When the (001) facet of LiAlO2 (lithium aluminate) (space group P41212, #92) (6.3 Å thin film) is calculated with PW91, the theoretical E_g (direct) is 3.864 eV. When the Hf_Ti^0 defect in ordered Hf0.5Ti0.5O2 (space group I-4m2, #119) (supercell size: 30 atoms) is calculated with r²SCAN, the theoretical largest eigenvalue gap in the neighborhood of the Fermi level is 2.959 eV and the theoretical E_gap (HOMO-LUMO) is 2.959 eV. In the lab, Hf0.5Ti0.5O2 (orthorhombic, Pbcn) shows an optical gap of 3.42 eV (nanostructure, nanocrystalline sputtered film, allowed indirect transition, optical transmission). We ran PBE on α-quartz GeO2 (space group P3121) and found that its a-axis lattice constant is 5.091 angstrom, its c lattice constant is 5.768 angstrom, its density is 4.027 g/cm3, its average nearest-neighbour interatomic distance is 1.767 angstrom and its average bond length from Ge to its 4 closest atoms is 1.769 angstrom. Measurements on GeO2 (P3121) find a = 4.987, c = 5.652 Å (α-quartz type, 299 K) and a density of 4.228 g/cm³ (α-quartz type, 298 K). We ran PBE on the (110) facet of NbP (niobium phosphide) (space group I41md, #109) (7.1 Å thin film) and found that its work function φ is 3.95 eV. We ran PET-OMAD-S+D3(BJ) (machine-learned potential) on a sheet of Sb2Se3 (space group Pnma) (2 layers) and found that its cleavage energy is 0.85 J/m2. We ran PBEsol on a neutral Au-on-Th antisite in ThAu2 (space group P6/mmm) (36-atom cell, Th-rich) (remark: doubtful) and found that its formation enthalpy is 4.02 eV. When the (010) facet of ordered In0.8Al0.2As (space group Cm, #8) (8.6 Å thin film) is calculated with HSE06, the EA is 3.82 eV. We ran LDA on the (100) facet of InI (indium(I) iodide) (space group Cmcm, #63) (7.1 Å thin film) (remark: doubtful: it includes the strain energy of another functional's geometry) and found that its surface energy γ is 0.26 J/m2. We ran PBEsol on AlNbTiC (space group P-6m2, #187) (at a (0001) biaxial strain of +0.5%) and found that its density of states within about 0.4 eV of the Fermi energy is 0.351 states/eV per atom. When In (space group Im-3m) is calculated with r²SCAN, the volume per atom is 26.6 Å³/atom. In the lab, In (I4/mmm) shows a volume of 25.49 Å³/atom (diffraction). When the As_Se defect (next to 3 Ti) in MoTiS2Se2 (space group P3m1, #156) (on 1 of 8 sublattice sites) is calculated with LDA, the density of states within about 0.4 eV of the Fermi energy is 0.375 states/eV per atom. When the (001) surface of Ni (space group Fm-3m) (5.2 Å film) is calculated with PBE, the net spin moment is 0.73 Bohr magnetons per atom. We ran WC on the (11-20) surface of Co3ZnSi5 (space group P3m1) (3.8 Å film) and found that its work function φ is 4.49 eV. When the (111) facet of antifluorite lithium selenide (6.9 Å thin film) is calculated with r²SCAN, the EA is 1.07 eV. We ran PBEsol on Ca2AsP5 (space group Cm) and found that its volume per atom is 19.8 Å³/atom. We ran LDA on Hf3CN2 (space group P-3m1) and found that its a-axis lattice constant is 3.189 angstrom and its c lattice constant is 7.789 angstrom. We ran PW91 on fcc calcium and found that its density of states within about 0.4 eV of the Fermi energy is 1.188 states/eV per atom. When the (110) surface of Li2PdAl (space group F-43m) (8.6 Å film) is calculated with PET-OMat-S (machine-learned potential), the surface energy γ is 0.90 J/m2. When the (11-20) facet of ordered Sn0.25Si0.75 (space group P3m1, #156) (H-terminated 8.1 Å slab) is calculated with PBEsol, the ionisation energy is 4.76 eV. When Sc2InAlN4 (space group R-3m) is calculated with r²SCAN, the m_h* (harmonic average over directions) is 0.652 m_0. When the (110) surface of ZnSnSb2 (space group I-42d) (8.9 Å film) is calculated with HSEsol, the theoretical E_g (direct) is 1.130 eV. When bulk ZnSnSb2 (I-42d) is measured, the band gap is 0.4 eV. We ran rev-vdW-DF2 on a (100) slab of GeTe (germanium telluride) (t ≈ 12 Å, outermost Ge atoms replaced with Cd) and found that its average nearest-neighbour interatomic distance is 2.892 angstrom, its vertical distance between the top and bottom atoms is 9.441 angstrom and its nearest-neighbor distance between a substituted site and the rest of the film is 2.894 angstrom. We ran PBE+D4 on indium antimonide-I and found that its theoretical bandgap energy is 0.00 eV. Experiment gives InSb (F-43m) a band gap of 0.17 eV (sphalerite, 300 K, direct). When the (100) facet of Zn2CdO3 (space group C2, #5) (5.1 Å thin film) is calculated with PBE, the ionisation energy is 5.43 eV.